Calculated properties

Crystal; Space group; Case; Method; Remark; Volume [Å³/atom]; measured
GaLaBaO4; I4mm; uniaxially strained by +3% along [001]; MACE-MPA-0+D3(BJ) (machine-learned potential); -; 14.4; unstrained GaLaBaO4 (P212121): volume = 15.42 Å³/atom (diffraction)
trigonal Te; P3221; -; DFT-PBE; -; 35.1; volume = 33.94 Å³/atom (diffraction)
TaO4; P4/mcc; -; DFT (r2SCAN); -; 10.5; -
PtTa3Si4; Pm; -; MACE-MPA-0 (machine-learned potential); doubtful: it relaxed to a cell whose proportions differ from the given one's by over 8%; 15.3; -
Pt5Ba; P6/mmm; (0001) plane strained biaxially by +0.75%; DFT (r2SCAN); -; 19.6; -
Ni3PtGe4; Pm; -; DFT-PBE; -; 14.5; -
Y2GaInN4; I-4; pressure: 10 GPa; PET-MAD-S 1.6 (machine-learned potential); -; 14.7; -
ScGe2TaS6; Fm-3m; -; DFT-PBE; -; 22.9; -
silver; -; -; DFT (r2SCAN); -; 17.3; volume = 16.87 Å³/atom (diffraction)
Ga5AlN6; R3; -2.4% biaxial strain in the (0001) plane; r²SCAN+rVV10; -; 10.8; -
Pb3La4; I-43d; -; PET-OMat-S (machine-learned potential); -; 34.9; volume = 33.81 Å³/atom (diffraction)
titanium dioxide(B); C2/m; -; DFT (LDA); -; 11.6; TiO2 (P42/mnm): volume = 10.41 Å³/atom (diffraction)
MoCr2O9; Cmmm; -; DFT-PBE; -; 13.7; -
HfN; P63/mmc; -; RPBE; -; 12.5; HfN (Fm-3m): volume = 11.53 Å³/atom (diffraction)
ZnCd2S2Se; P3m1; uniaxially strained by +3.6% along [11-20]; SevenNet-0 (machine-learned potential); -; 25.6; -
ZnAgZrC2; I-4m2; pressure: 1.5 GPa; DFT-PBEsol; -; 18.1; -